Simulation summary

LiNbO3-type MnSnO3 by r²SCAN => mean atomic volume 12 Å³ per atom [lab value: MnSnO3 (R-3): volume 12.02 Å³/atom (diffraction)]
Re2C (P63/mmc) by r²SCAN => mean atomic volume 12 Å³ per atom
Ge5 Pt5 V4 (I-4, #82) by HSE06 => calculated minimum direct band gap 1.47 eV, calculated band gap with SOC 1.24 eV
B5 N3 O3 (Cc, #9) by HSE06 => calculated minimum direct band gap 5.91 eV
Co2 O6 V1 (P-31m, #162), double counting: fixed, bands: pbesol, kelvin: 600 by PBEsol+DMFT at 600 K with a fixed double counting => minimum of the magnetic-ion character at the VBM and at the CBM (DMFT, 0 if gapless or if the gap is set by a wide band) 0.00 %
Cr1 Mg1 Si1 (P4/nmm, #129) by PBEsol => incompressibility 92 GPa
Fe1 Ir3 (Pm-3m, #221) by r²SCAN => mean atomic volume 14 Å³ per atom
YC (P-6m2) by r2SCAN+rVV10 => formation energy -0.2 eV per atom
V2O3 (Ibca) by r2SCAN+U => incompressibility 213 GPa [lab value: V2O3 (karelianite, corundum type, R-3c): bulk modulus 175 GPa (300 K)]
O6 Ru1 Y2 (P2_1/c, #14) by r²SCAN => magnetic moment 0.0 μB/atom
Bi2 S5 Sn1 (Pnma, #62) by r2SCAN+rVV10 => calculated minimum direct band gap 1.22 eV
Ge1 Sb2 Se7 (P1, #1) by r2SCAN+rVV10 => D_calc 5.23 g cm⁻³, ΔE vs. competing phases 67 meV/atom, atomization energy per atom 3.02 eV per atom
Fe8 O18 Ti3 (C2/m, #12) by HSE06 => calculated band-gap energy 3.2 eV
O5 Ru2 Zn1 (Cc, #9) by r²SCAN => maximum atomic magnetic moment μ_max 0.59 Bohr magnetons, volume magnetization μ0M 0.00 T, lowest energy among non-FM spin configurations, referenced to FM -11 meV per magnetic atom
Cs4Zn3CrO8 (P-4), (201) surface, no spin by r²SCAN (remark: perhaps lowered by a distortion) => surface energy 0.4 J m-2
Cu3 Ga1 Mn4 (P4/mmm, #123) by r²SCAN => D_calc 7.43 g cm⁻³, ΔE vs. competing phases 64 meV/atom, atomization energy per atom 3.52 eV per atom, DOS at the Fermi level 0.47 per eV per atom
Cl6 Cs2 Sb1 (I4_1/amd, #141) by r²SCAN => r2SCAN-calculated ε_inf 4.35
NiTi2V2N3 (Pmmn) by r²SCAN => D_calc 6.16 g cm⁻³, ΔE vs. competing phases 92 meV/atom, atomization energy per atom 6.02 eV per atom, DOS at the Fermi level 0.53 per eV per atom
Al2 C3 N6 (R-3c, #167) by r²SCAN => mean atomic volume 11 Å³ per atom
BiCu(CO3)2 (P21) by r²SCAN => magnetic moment 0.0 μB/atom
Mg1 Sn2 Y3 (Pmmn, #59) by r²SCAN (remark: the magnetic order is undecided) => magnetic moment 0.1 μB/atom
Al3 Cd1 Sb5 (Pna2_1, #33) by r2SCAN+rVV10 => formation energy -0.1 eV per atom
Cu3 O5 Ru1 (P2/m, #10) by r²SCAN (remark: the magnetic order is undecided) => magnitude of the spin polarisation of the Fermi-level density of states 31 %
Co1 Cu2 Ge1 S4 (I-42m, #121) by PBEsol+DMFT at 600 K => minimum of the magnetic-ion character at the VBM and at the CBM (DMFT, 0 if gapless or if the gap is set by a wide band) 24 %